Computed values

- CoCuAl₂ [P4/mmm]: PBE bulk modulus K 141 GPa
- ScGe₂TaO₆ [Pmm2]: PBEsol hole effective mass (harmonic mean over directions) 0.770 m0
- Pb2AsTaO6 [Pmm2]: rev-vdW-DF2 formation energy per atom -1.85 eV per atom
- Ga2PSb [P-4m2]: PBEsol Hill-averaged shear modulus GH 38.82 GPa, modulus of elasticity (Hill average) 97.02 GPa, C11 121.3 GPa, C12 18.72 GPa, C13 47.87 GPa, C33 111.7 GPa
- SrPbTi₂O₆ [P4/mmm], +1% (001) biaxial strain, out-of-plane dimension fixed: r²SCAN calculated direct band gap 2.380 eV
- W₃ReSe₈ [Pmm2]: PBE+D3(BJ) calculated density 9.591 g/cm3, nearest-neighbor distance averaged over all atoms 2.526 Å, unit-cell edge length a 3.261 Å, b-axis length 12.80 Å, unit-cell parameter c 5.680 Å, ⟨dNN⟩ (Re site, 6-fold coordination) 2.524 Å
- antifluorite dimagnesium silicide: vdW-DF-cx bulk modulus K 59 GPa; vs measured: bulk modulus = 57 GPa
- NaCl-type hafnium(IV) carbide, (001) biaxial strain, ε = -2%: PBEsol lowest Γ-point phonon frequency excluding acoustic modes (imaginary reported as negative) 414.6 cm⁻¹
- ZrSiO4 [I41/amd]: PW91 formation energy per atom -3.24 eV per atom; vs measured: formation enthalpy = -486 kcal/mol (zircon, 298 K)
- PbSnSeTe [P4/mmm], +2% [110] uniaxial strain, lateral dimensions fixed: LDA nearest-neighbor distance averaged over all atoms 3.069 Å, shortest center-to-vertex distance in the Se coordination polyhedron 3.069 Å, longest Se bond length in the first coordination shell 3.146 Å
- barium zinc tungstate [Fm3̄m]: revPBE mean atomic volume 14.1 Å³ per atom; vs measured: volume = 13.37 Å³/atom (diffraction)
- TiSi₃C₃Sn [P3m1]: SevenNet-l3i5 (machine-learned potential) mean atomic volume 14.3 Å³ per atom